B3AlP3As (Amm2) by GFN1-xTB (tight binding) -> volume 15 Å³ per atom
GaAlO3 (R3m), at 2 GPa by rev-vdW-DF2 -> volume 10 Å³ per atom
orthorhombic black phosphorus by HSE06+D3(BJ) -> volume 18 Å³ per atom [lab value: volume 19.03 Å³/atom (293 K, diffraction)]
Ti5Ni3 (P4/mmm) by r2SCAN+rVV10 -> volume 14 Å³ per atom
In6As5Sb (Pmm2) by r²SCAN -> volume 30 Å³ per atom
TiAuIn (P63/mmc) by PET-OMat-S (machine-learned potential) -> volume 19 Å³ per atom
Be4Se3O (Amm2) by GFN1-xTB (tight binding) -> volume 16 Å³ per atom
SnB2TiS6 (R-3), +1% biaxial strain in the (0001) plane by TM -> volume 20 Å³ per atom
Na3InI5Cl (P1) by GGA-PBEsol -> volume 35 Å³ per atom
Sr4SiGeO8 (F222) by r²SCAN -> volume 16 Å³ per atom
HfTiPd2W2 (Imm2) by r2SCAN+rVV10 -> volume 17 Å³ per atom
BaAu2AgZn2 (P-3m1) by r²SCAN -> volume 22 Å³ per atom
CaLaPd2As2 (P-3m1), +1.2% uniaxial strain along [11-20] by GGA-PBEsol -> volume 21 Å³ per atom
Zn3HgTe4 (R3m) by MACE-MPA-0 (machine-learned potential) -> volume 32 Å³ per atom
SO3 (P21/c) by HSE06+D3(BJ) -> volume 13 Å³ per atom [lab value: volume 13.78 Å³/atom (diffraction)]
MnGaSi (I4/mmm), +1% biaxial strain in the (001) plane by r²SCAN -> volume 13 Å³ per atom
BiIn3S2Te4 (R3m) by r2SCAN+D3(BJ) -> volume 29 Å³ per atom
Nb3VC2Si2 (Pm) by HSE06 -> volume 13 Å³ per atom
α-lead dioxide, +1% uniaxial strain along [100] by HSE12+SOC -> volume 13 Å³ per atom [lab value: unstrained PbO2 (Pbcn): volume 13.49 Å³/atom (diffraction)]
BaSrAgBi (F-43m) by GGA-PBEsol -> volume 33 Å³ per atom
Sr2SbAsH2 (Pm) by r²SCAN -> volume 25 Å³ per atom
CuVO3 (Cmcm) by PET-OMat-S (machine-learned potential) -> volume 14 Å³ per atom
SnPb5Si2 (Amm2) by GGA-PBEsol -> volume 34 Å³ per atom
Ba5Sb3P (Cmc21) by PET-OMAD-S (machine-learned potential) -> volume 38 Å³ per atom
ditantalum nitride (P-31m) by GGA-PBEsol -> volume 13 Å³ per atom
Al2PAs (P3m1) by r²SCAN -> volume 22 Å³ per atom
CdHg2S2Se (R3m) by M06-SX -> volume 27 Å³ per atom
Au2Al2Se3S (P1) by rMS-RPBEl -> volume 22 Å³ per atom
ScInY2N4 (Cm) by r²SCAN -> volume 13 Å³ per atom
tungsten (Cccm) by GGA-PBEsol -> volume 16 Å³ per atom [lab value: W (Im-3m): volume 15.85 Å³/atom (diffraction)]
Bi4As2Se3S (Cm) by PET-OMAD-S (machine-learned potential) -> volume 26 Å³ per atom
Ge2N2S (I4/mmm) by PET-OMAD-S (machine-learned potential) -> volume 16 Å³ per atom